DFT results

TiZrRa2O6 [Fm-3m, no. 225]
functional: hybrid DFT (HSE06)
theoretical VBM–CBM gap: 3.88 eV

Ti2GaLiO6 [R3, no. 146]
functional: hybrid DFT (HSE06)
theoretical VBM–CBM gap: 4.86 eV

Cr3V3Ge2 [Ia-3d, no. 230]
functional: DFT (r2SCAN)
theoretical VBM–CBM gap: 0.00 eV

Sc2Y2Te2Se3S2 [P-1, no. 2]
functional: r²SCANh
theoretical VBM–CBM gap: 0.63 eV

BeI2 [I41/acd, no. 142]
functional: HSE06+D3
theoretical VBM–CBM gap: 4.70 eV

Ta2O5 [C2/m, no. 12]
functional: hybrid DFT (HSE06)
theoretical VBM–CBM gap: 3.88 eV
experimental value: Ta2O5 (Amm2): band gap 4.0 eV (powder, diffuse reflectance)

SnMgScLi2Sb [P3m1, no. 156]
functional: hybrid DFT (HSE06)
theoretical VBM–CBM gap: 0.00 eV

SnGe2O6 [P-31m]
functional: hybrid DFT (HSE06)
theoretical VBM–CBM gap: 3.46 eV

TaY4N5 [I4/m, no. 87]
functional: DFT (r2SCAN)
theoretical VBM–CBM gap: 0.00 eV

Ga30CdP30S [R3, no. 146]
functional: r²SCANh
theoretical VBM–CBM gap: 2.32 eV

InMg2PSe2 [P3m1, no. 156]
functional: r²SCAN+rVV10
theoretical VBM–CBM gap: 1.78 eV

wurtzite BeS [P63mc, no. 186]
functional: hybrid DFT (HSE06)
theoretical VBM–CBM gap: 4.62 eV
experimental value: BeS (F-43m): band gap 5.5 eV

Mg13Se7S6 [R-3, no. 148]
functional: DFT-PBEsol
theoretical VBM–CBM gap: 2.16 eV

TlBaAlTa2Si2O12 [P212121]
functional: hybrid DFT (HSE06)
theoretical VBM–CBM gap: 5.43 eV

RuAs [P63/mmc, no. 194]
functional: hybrid DFT (HSE06)
theoretical VBM–CBM gap: 0.00 eV

SnScKS4 [C2/m, no. 12]
functional: HSEsol
theoretical VBM–CBM gap: 2.20 eV

Ba2Se3 [I41md, no. 109]
functional: hybrid DFT (HSE06)
theoretical VBM–CBM gap: 1.55 eV

Bi2LaLi3Te2O12 [I41/acd, no. 142]
functional: hybrid DFT (HSE06)
theoretical VBM–CBM gap: 4.25 eV

In5Tl6AuCs8 [P63/m, no. 176]
functional: hybrid DFT (HSE06)
theoretical VBM–CBM gap: 0.92 eV

BaGeP2 [I-42d, no. 122]
functional: HSE06+D3
theoretical VBM–CBM gap: 1.07 eV

In3Li2Ge3 [R-3m, no. 166]
functional: DFT (r2SCAN)
theoretical VBM–CBM gap: 0.00 eV

LiCuGe2Te3 [Cm]
functional: HSEsol
theoretical VBM–CBM gap: 1.20 eV

Sr2GeI2 [P21/m, no. 11]
functional: hybrid DFT (HSE06)
theoretical VBM–CBM gap: 0.59 eV

GaAgRb2As2 [Ibam, no. 72]
functional: DD-r²SCANH with spin-orbit coupling
theoretical VBM–CBM gap: 1.33 eV